DFT results

orthorhombic As2In3N (space group Imm2) / HISS / atomic volume: 22.8 Å³/atom
monoclinic Ba4OP (space group P2/m) / MACE-MPA-0 (machine-learned potential) / atomic volume: 40.6 Å³/atom
red P2Zn, biaxially strained by +2% in the (001) plane / PBEsol / atomic volume: 19.8 Å³/atom; vs observed: unstrained P2Zn (P41212): volume = 19.99 Å³/atom (diffraction)
IrPdCuGa (space group F-43m), at 2.5 GPa / r2SCAN / atomic volume: 13.3 Å³/atom
rhombohedral ordered CaS0.5Se0.5 (space group R-3m), [0001] axis strained uniaxially by +0.75% / PET-MAD-S 1.6 (machine-learned potential) / atomic volume: 24.8 Å³/atom
tetragonal Ba2O4V (space group I4/mmm), biaxially strained by +3% in the (100) plane / PBEsol / atomic volume: 15.0 Å³/atom
gamma-As2Rh2Sr, [001] axis strained uniaxially by +3.6% / HSE06 / atomic volume: 20.1 Å³/atom
spinel CdIn2O4 (space group Fd-3m), +1% uniaxial strain along [001] / r2SCAN / atomic volume: 13.9 Å³/atom; vs observed: unstrained CdIn2O4 (Fd-3m): volume = 13.75 Å³/atom (diffraction)
monoclinic O4WZn2 (space group C2/c) / HSE06 / atomic volume: 13.6 Å³/atom
Cu2Sb-type MnAlGe (space group P4/nmm) / LDA / atomic volume: 13.9 Å³/atom; vs observed: volume = 15.15 Å³/atom (diffraction)
VRuIrGa (space group F-43m) / TM / atomic volume: 13.5 Å³/atom
tetragonal B4GaP4Sb (space group I-4) / PET-OMAD-S (machine-learned potential) / atomic volume: 14.1 Å³/atom
orthorhombic CoO (space group Cmc2_1) / HSEsol (remark: doubtful: it relaxed to a cell whose proportions differ from the given one's by over 8%) / atomic volume: 11.5 Å³/atom; vs observed: CoO (Fm-3m): volume = 9.65 Å³/atom (diffraction)
Mg3Cd3Se5Te (space group P3m1) / PET-OMAD-S (machine-learned potential) / atomic volume: 28.1 Å³/atom
tetragonal CoFeSb (space group P4/nmm) / HSE06 / atomic volume: 16.1 Å³/atom
tetragonal Al2PdSe4 (space group I-42m) / PET-OMAD-S (machine-learned potential) / atomic volume: 22.8 Å³/atom